First-principles data

We ran rVV10 on C2H4S2 (Pna21) and found that its V/N is 13.5 Å³/atom.
We ran BEEF-vdW on ScCaSeS (R3m) and found that its V/N is 21.9 Å³/atom.
When FeTa5 (Cmmm) (non-spin-polarized) is calculated with r²SCAN, the V/N is 16.7 Å³/atom.
When AlB4P5 (R3m) is calculated with PET-MAD-S 1.6 (machine-learned potential), the V/N is 13.1 Å³/atom.
We ran r2SCAN+rVV10 on Pt3RuSr2Si4 (P-4m2) and found that its V/N is 17.9 Å³/atom.
We ran HSE06+D3 on C6H2B2Cl2Se4 (P-1) (pressurized to 2 GPa) and found that its V/N is 17.0 Å³/atom.
We ran PBEsol on Li6H2ClF3 (Cm) and found that its V/N is 9.7 Å³/atom.
As measured, unstrained MgGeO3 (C2/c) has a volume of 10.88 Å³/atom (293 K, diffraction). We ran PBEsol on MgGeO3 (R3) (-3.6% biaxial strain in the (0001) plane) and found that its V/N is 9.1 Å³/atom.
We ran r²SCAN on Ca3BaS4 (Cmmm) and found that its V/N is 25.7 Å³/atom.
We ran MACE-MPA-0 (machine-learned potential) on Fe9Hf2Sc (R-3m) and found that its V/N is 13.9 Å³/atom.
When ditantalum silicide (I4/mcm) is calculated with PBEsol, the V/N is 15.8 Å³/atom.
We ran PET-MAD-S 1.6 (machine-learned potential) on Ba3Mg4Zn2Sb6 (P31m) (-2.4% uniaxial strain along [11-20]) and found that its V/N is 30.9 Å³/atom.
We ran SevenNet-0 (machine-learned potential) on AlAg3Ni3Ru (R3m) and found that its V/N is 14.2 Å³/atom.
When Ga2CuTe4 (P-42m) is calculated with LDA, the V/N is 27.3 Å³/atom.
When CuCoTi (I4mm) (pressurized to 5 GPa) is calculated with PBEsol, the V/N is 12.0 Å³/atom.
When AlRuO3 (Pm-3m) is calculated with BEEF-vdW, the V/N is 11.9 Å³/atom.